We ran PBEsol on antimony incorporated on the silicon sublattice (site 1 of 4) in Sn$_4$Si$_4$C$_3$Ge$_5$ (space group #1) (substitution level 1/8) (remark: doubtful: it relaxed to a cell whose proportions differ from the given one's by over 8%) and found that its density of states within about 0.4 eV of the Fermi energy is 0.123 states/eV per atom.

We ran WC on Pd substituting for Co in CoNiCu2 (space group P3m1) (25% Pd) and found that its density of states within about 0.4 eV of the Fermi energy is 0.882 states/eV per atom, its spin polarization ratio near the Fermi energy is -52.93 %, its net μ$_{spin}$ per cell is 6.786 Bohr magnetons and its max. atomic spin moment m$_s$ is 1.645 Bohr magnetons.

When palladium incorporated on the gold sublattice (site 2 of 2) in ScRhAu$_2$ (space group #119) (substitution level 1/16) is calculated with rev-vdW-DF2, the density of states within about 0.4 eV of the Fermi energy is 0.552 states/eV per atom.

When ordered LaPd$_2$Ga$_{1.5}$Al$_{0.5}$ (space group #115) is calculated with HSE06, the density of states within about 0.4 eV of the Fermi energy is 0.561 states/eV per atom.

When Mg$_7$Sb (space group #187) is calculated with PBEsol (remark: doubtful), the density of states within about 0.4 eV of the Fermi energy is 0.439 states/eV per atom.

When cadmium incorporated on the zinc sublattice (4-fold site) in Ba$_3$Zn$_4$Si$_4$ (space group #12) (substitution level 1/12) is calculated with r2SCAN, the density of states within about 0.4 eV of the Fermi energy is 0.292 states/eV per atom.

In experiments on Ni3Fe (Pm-3m), the ordered moment is 2.97 μB (for Fe, neutron diffraction). When L12 Ni3Fe (space group Pm-3m) is calculated with vdW-DF-cx, the density of states within about 0.4 eV of the Fermi energy is 0.872 states/eV per atom, the spin polarization ratio near the Fermi energy is -58.60 % and the max. atomic spin moment m$_s$ is 2.796 Bohr magnetons.

When P substituting for N in CaLa2SnN (space group P2/m) (1 in 6) is calculated with PBEsol, the density of states within about 0.4 eV of the Fermi energy is 0.512 states/eV per atom.

When a neutral niobium vacancy in NbPdCu$_4$ (space group #216) (24 atoms per supercell) is calculated with r2SCAN, the density of states within about 0.4 eV of the Fermi energy is 0.453 states/eV per atom.

We ran MS1 on aluminum incorporated on the tin sublattice (next to 4 Ge) in ordered Sn$_{0.5}$Ge$_{0.5}$ (space group #166) (substitution level 1/16) and found that its density of states within about 0.4 eV of the Fermi energy is 0.113 states/eV per atom.

When a neutral nickel vacancy in V$_2$Ir$_9$Ni (space group #123) (48 atoms per supercell) is calculated with PBEsol, the density of states within about 0.4 eV of the Fermi energy is 0.883 states/eV per atom.

We ran PBEsol on a neutral Si vacancy in Ti4SiC2As (space group P-6m2) (32-atom cell) and found that its density of states within about 0.4 eV of the Fermi energy is 0.549 states/eV per atom.

We ran BLYP on Ni$_4$Au$_3$In$_3$ (space group #10) and found that its density of states within about 0.4 eV of the Fermi energy is 0.620 states/eV per atom.

When Rb substituting for K in K2AuBr4 (space group P4/mmm) (1 in 8) is calculated with r2SCAN+D4, the density of states within about 0.4 eV of the Fermi energy is 0.307 states/eV per atom.

We ran r2SCAN on neutral interstitial phosphorus in LaMnRuP$_2$ (space group #119) (25 atoms per supercell) and found that its density of states within about 0.4 eV of the Fermi energy is 0.577 states/eV per atom.

When Nb$_4$Mn$_3$Fe (space group #47) is calculated with PBEsol, the density of states within about 0.4 eV of the Fermi energy is 0.718 states/eV per atom, the spin polarization ratio near the Fermi energy is 22.56 % and the max. atomic spin moment m$_s$ is 0.845 Bohr magnetons.

When La$_4$RuCu$_3$ (space group #25) is calculated with vdW-DF3-opt1, the density of states within about 0.4 eV of the Fermi energy is 0.860 states/eV per atom.

When NbV$_2$Ga$_2$ (space group #127) is calculated with SOGGA11, the density of states within about 0.4 eV of the Fermi energy is 0.622 states/eV per atom.

We ran PBEsol on neutral interstitial silver in Ag$_4$Al$_3$ (space group #160) (28 atoms per supercell) (remark: doubtful) and found that its density of states within about 0.4 eV of the Fermi energy is 0.258 states/eV per atom.

We ran LDA on Ge$_2$Si$_5$C (space group #38) and found that its density of states within about 0.4 eV of the Fermi energy is 0.108 states/eV per atom.

We ran N12 on HfZr$_2$ (space group #191) and found that its density of states within about 0.4 eV of the Fermi energy is 0.909 states/eV per atom.

When a neutral Al vacancy in Sr2HfAlO6 (space group Fm-3m) (40-atom cell) is calculated with PBEsol, the density of states within about 0.4 eV of the Fermi energy is 0.640 states/eV per atom.

We ran PBEsol on Pd7PtGe4Si4 (space group Cm) (far pair) and found that its density of states within about 0.4 eV of the Fermi energy is 0.266 states/eV per atom and its E$_{int}$ of the pair (< 0 for attraction) is -0.071 eV.

We ran v2-sregTM on BaPdCuGa2 (space group Cmme) and found that its density of states within about 0.4 eV of the Fermi energy is 0.538 states/eV per atom.